BaGa2B2O7 (Cmcm): theory against experiment

Volume. Calculations give 12.48 Å³/atom with DFT-HSE06, 12.98 Å³/atom with MACE-MPA-0 (machine-learned potential), 12.19 Å³/atom with r2SCAN+rVV10, 12.37 Å³/atom with DFT-r2SCAN, 12.89 Å³/atom with SevenNet-l3i5 (machine-learned potential) and 12.28 Å³/atom with DFT-PBEsol. Measurements give 12.36 Å³/atom (diffraction).